Compound  Symmetry  Theory  Volume [A^3/atom]  lab value
tetragonal C1 La1 Mn2 Si2  P4/mmm  r2SCAN  15.1  -
monoclinic Te12 V7  C2/m  r2SCAN+rVV10  25.1  -
hexagonal Al1 Si1 Sr1  P-6m2  r2SCAN  24.9  -
tetragonal Ir4 Sn3 Sr2 Zn1  P-4m2  r2SCAN  21.4  -
monoclinic C<sub>6</sub>H<sub>6</sub>N<sub>4</sub>O  P2<sub>1</sub>/c  r2SCAN+rVV10  10.0  volume = 10.72 Å³/atom (293 K, diffraction)
Sr2CaLa  P4mm  r2SCAN  48.4  -
trigonal Ag1 Lu1 P2 S6  P-31c  r2SCAN+rVV10  21.9  -
tetragonal Au1 Cl4 Rb5  I4/mmm  r2SCAN+rVV10  36.1  -
orthorhombic Ga4 Sc1 Ti3  Pmma  r2SCAN  16.3  -
trigonal Ag2 Ge1 O6 Te1  P-31c  r2SCAN  12.8  -
orthorhombic Co2 La3 O12 Sr1 Ti2  C222  r2SCAN+U  12.1  -
hexagonal Au1 Ti1 Zn1  P-62m  r2SCAN  16.1  -
Ce6CO5  C2/m  r2SCAN  16.2  -
monoclinic As1 Bi1 Ru1  P2<sub>1</sub>/c  r2SCAN  21.2  -
monoclinic Ag2 Cu1 F6 Mg1  P2<sub>1</sub>/c  r2SCAN  12.1  -
tetragonal Fe1 In2 La6  I4/mmm  r2SCAN  31.6  -